formula	symmetry	case	method	remark	computed band gap [eV]	expt.
phosphorus(V) sulfide	P31m	-	TASK	-	2.68	-
zavaritskite (bismuthyl fluoride)	-	-	DFT-HSE06	-	3.83	optical gap = 3.67 eV (from a Tauc plot for an indirect gap, at an unstated temperature, by diffuse reflectance, on a powder)
InSc2N3	P4/nmm	-	DFT-r2SCAN	-	0.00	-
YSbS3	Pnma	-	rev-vdW-DF2	-	1.28	-
FeZn2CuO4	P-3m1	-	DFT-HSE06	-	1.84	-
Ga2FeMn	P-1	-	DFT-r2SCAN	-	0.00	-
Be4O2(CON2)	Amm2	-	DFT-HSE06	-	3.76	-
CoTa4C2	Cmcm	-	DFT-r2SCAN	-	0.00	-
LiPaUO6	P3112	-	DFT-r2SCAN	-	2.12	-
NbHf2O6	P21/c	-	DFT-r2SCAN	-	0.49	-
Al2Mn2C3	R-3m	-	DFT-PBEsol	-	0.00	-
cubic tricesium antimonide	-	-	G0W0 with spin-orbit coupling	-	1.77	band gap = 1.6 eV (DO3)
KBa2Be2BC6O18	C2	-	DFT-HSE06	-	7.10	-
CaSn2Se4F2	C2/m	-	DFT-r2SCAN	-	1.43	-
Hf2SnO5	P21/c	-	r²SCAN+rVV10	-	1.10	-
AsF5	I4/m	-	DFT-HSE06	-	6.72	-
GaCo2BiO5	Pca21	-	HSE06+D3	-	2.45	-
AlN3	C2	-	DFT-HSE06	-	1.85	-
nickel(I) fluoride	P42/mmc	-	r²SCAN+U	-	0.74	-
CrFe3Cu2O8	P2221	-	DFT-r2SCAN	-	0.49	-
ClF5	I4	-	DFT-HSE06	-	5.41	-
TcCaSiO5	C2/c	-	DFT-HSE06	-	2.88	-
Ca2OClF	I-4m2	start: r²SCAN	GW (G0W0@r²SCAN)	-	5.31	-
TcAs3	Pnma	-	DFT-HSE06	-	0.75	-
perovskite erbium manganite	-	-	DFT-HSE06	4f levels left out	2.92	ErMnO3 (hexagonal, P63cm): band gap = 1.6 eV (approximate value, p-type)
Fe4SrC3	P4/mmm	-	DFT-PBEsol	-	0.00	-
SnHgAs2	I-42d	-	DFT-r2SCAN	-	0.00	-
GaNiSbS4	P-42m	-	r²SCAN+rVV10	-	0.00	-
Ni3Ti2As4	P3m1	-	r²SCAN+rVV10	-	0.00	-
Na4CdO3	P-1	-	r²SCAN+rVV10	-	1.65	-
BaSbO3	Fm-3m	-	r²SCANh	-	1.58	smallest direct gap = 2.54 eV (breathing-distorted cubic perovskite, powder, 300 K, diffuse reflectance spectroscopy)
InFeMg3N4	Cc	-	DFT-r2SCAN	-	1.04	-